Simulation summary

Within DFT (PBEsol), TbTiSi in P4/nmm is found to have a cell parameter a of 3.974 Å, a unit cell dimension c of 7.465 Å, a density of 6.618 g cm⁻³, an average nearest-neighbor distance of 2.750 Å and a minimum interatomic distance of 2.658 Å. Experimentally, TbTiSi (P4/nmm) has a = 4.024, c = 7.574 Å (diffraction).
Within DFT (r2SCAN), the point defect Cu_Cd (site 1 of 3) in triclinic MgCd3Hg3S7 in P1 (1 in 6) is found to have a cell parameter a of 4.102 Å, a cell parameter along the b axis of 9.242 Å, a unit cell dimension c of 10.05 Å, an average distance from the impurity site to the 4 nearest atoms of 2.310 Å and a relative change in volume per atom of -2.687 %.